Simulation summary

rev-vdW-DF2 predicts that B2 PdCu (Pm3̄m, #221) has a volume of 13.3 Å³/atom. Experimentally, PdCu (Pm-3m) has a volume of 13.34 Å³/atom (diffraction).
PBEsol predicts that tetragonal HfVFeNi intermetallic (P4mm, #99) has a volume of 13.3 Å³/atom.
PET-OMat-S (machine-learned potential) gives Mg2Pd3Au3 (P21/m) (2 + 2 superlattice) a volume of 16.7 Å³/atom.
r2SCAN+D3(BJ) gives monoclinic Ti₄TeSSe₆ (Pm, #6) a volume of 22.6 Å³/atom.
HSE06 predicts that Cu2C2N2SeS (Pm) (3 + 3 superlattice) has a volume of 19.2 Å³/atom.
PBEsol predicts that Ag2GeSTe2 (Cmc21) has a volume of 27.0 Å³/atom.
HSE06 gives triclinic magnesium manganese tungsten oxide (MgMnW₂O₈) (P1̄, #2) (2 + 2 superlattice) (remark: not the ground state) a volume of 11.3 Å³/atom.
MACE-MPA-0 (machine-learned potential) gives hexagonal lanthanum copper silicide (LaCuSi) (P6₃/mmc, #194) a volume of 21.7 Å³/atom. As measured, it has a volume of 21.41 Å³/atom (diffraction).
TM gives tetragonal Cd₂SiGeN₄ (I4̄, #82) (1 + 1 superlattice) a volume of 12.4 Å³/atom.
PET-OMat-S (machine-learned potential) predicts that RbNdS2 (R-3m) has a volume of 29.8 Å³/atom. In experiments on RbNdS2 (R-3m), the volume is 29.06 Å³/atom (293 K, diffraction).
SevenNet-0 (machine-learned potential) gives tetragonal barium platinum ruthenium germanide (BaPtRuGe₂) (I4̄m2, #119) a volume of 21.9 Å³/atom.
LDA gives B1 NbC a volume of 10.8 Å³/atom. Experimentally, it has a volume of 11.16 Å³/atom (diffraction).